Computed values

formula	symmetry	system	method	volume [Å³/atom]	experiment
cadmium zinc oxide CdZn4O5	Pmn21, no. 31	-	r2SCAN	12.2	-
bismuth cobalt gallium oxide BiCoGaO6	P321, no. 150	-	r2SCAN+U+rVV10	10.5	-
iron molybdenum oxide Fe2MoO6	R3m, no. 160	-	r2SCAN	13.5	-
copper manganese aluminum telluride CuMn2AlTe4	I-42m, no. 121	-	r2SCAN	29.3	-
lanthanum niobium sulfide LaNbS4	P21/c, no. 14	-	r2SCAN+rVV10	23.6	-
potassium zinc oxide K2Zn2O3	P42/mbc, no. 135	spin-unpolarized	r2SCAN	24.7	-
strontium bromide SrBr2	Pbca, no. 61	-	r2SCAN	34.0	SrBr2 (P4/n): volume = 32.08 Å³/atom (diffraction)
sodium indium tin oxide NaInSnO4	P4122, no. 91	-	HSE06	13.6	-
VPt2Al3 intermetallic	P-3m1, no. 164	-	r2SCAN	15.4	-
rock-salt ScO	-	-	r2SCAN	11.0	-
titanium iron cobalt silicide Ti2FeCoSi	P4/nmm, no. 129	-	r2SCAN	12.6	-
Zn2HfGeO6	P21/c, no. 14	-	HSE06	12.6	-